As measured, MgAg2Zn (Fm-3m) has a volume of 16.78 Å³/atom (diffraction). MgAg₂Zn in P4/mmm was studied in r²SCAN, where its volume equals 16.7 Å³/atom.
Experimentally, YFeO3 (Pnma) has a volume of 11.19 Å³/atom (diffraction). Within r²SCAN, YFeO3 in P4mm (remark: not the ground state) is found to have a volume of 12.9 Å³/atom.
When GeO2 (P42/mnm) is measured, the volume is 9.20 Å³/atom (diffraction). Within PET-OMat-S (machine-learned potential), GeO2 in P6322 is found to have a volume of 18.1 Å³/atom.
Within HSE06, Sr₂CdGeN in P2₁/m ((001)-plane biaxial strain: -2%) is found to have a volume of 24.5 Å³/atom.